RhNiAs (P4/nmm) was studied in PBEsol, where its formation energy equals -0.44 eV/atom.

Within HSE06@PBE, a sheet of AuBr (P42/ncm) (4 layers) is found to have a calculated smallest direct gap of 2.513 eV.

Within PBE+D3(BJ), the V(Ge)^0 defect in beta-Ge3N4 (P63/m) (28-atom cell) (remark: doubtful) is found to have a net spin moment of the cell of 4 μB and a largest spin moment on one atom of 0.719 μB.

Within PBEsol, ZnCdSe2 (R3m) (under +2% of biaxial strain in the (0001) plane ({111} on the underlying cubic axes)) is found to have a lattice constant a of 4.214 Å and a lattice constant c of 20.16 Å.

Measurements on Ca (Fm-3m) find a volume of 43.93 Å³/atom (298 K, diffraction). Within PET-OMat-S (machine-learned potential), fcc Ca (Fm-3m) is found to have a volume of 42.1 Å³/atom.

Experiment gives bulk Au3Cu (ordered L1_2, Pm-3m) a band gap of 0 eV (metallic, no gap). The (111) surface of Au3Cu (Pm-3m) (9.2 Å film) was studied in PBE+D3, where its calculated band gap equals 0.00 eV.

The (11-20) surface of GaBSb2 (R3m) (6.1 Å film) was studied in PBE (remark: doubtful: the gap is so narrow that the bands may be crossed or inverted), where its calculated smallest direct gap equals 0.024 eV.

Measurements on MgTe (wurtzite, P63mc) find a density of 3.85 g/cm³. B1 MgTe was studied in PBEsol, where its lattice constant a equals 5.906 Å, its density equals 4.898 g/cm³, its mean distance to the nearest neighbour equals 2.953 Å and its mean distance from Te to its 6 nearest neighbours equals 2.953 Å.

Within r2SCAN, the MoP2 (100) surface (C2/m) (3.7 Å film) (remark: doubtful: it includes the strain energy of another functional's geometry) is found to have a surface energy of 1.50 J/m2.

A sheet of Janus SnSSe (P3m1) (3 layers) was studied in PBE+D3(BJ), where its cleavage energy equals 0.36 J/m2.

Within PBE, a (001) film of ZrO2 (about 8 Å thick, with Se for the outermost O) is found to have an electron affinity of 4.99 eV.

Within PBE, Cu6Br5Cl (P31m) is found to have a volume of 22.9 Å³/atom.

A neutral O vacancy (next to 1 Ge, 2 Mg and 1 Sn) in MgSn2GeO4 (Pm) (32-atom cell) was studied in rVV10, where its calculated widest gap near the Fermi level equals 0.519 eV and its calculated gap between filled and empty levels equals 0.519 eV.

The Cd(Ga) defect in zinc-blende GaSb (F-43m) (25% Cd) was studied in rSCAN (remark: doubtful), where its net spin moment of the cell equals 0.228 μB and its largest spin moment on one atom equals 0.024 μB.

Within PBEsol, the Ge(Ga) defect in Ga3In5Ir4 (P-43m) (1 in 6) is found to have a substitution energy of 0.20 eV.

Pt3Ti3Ge2Si (I-4m2) was studied in PET-OMat-S+D3(BJ) (machine-learned potential), where its formation energy equals -0.88 eV/atom.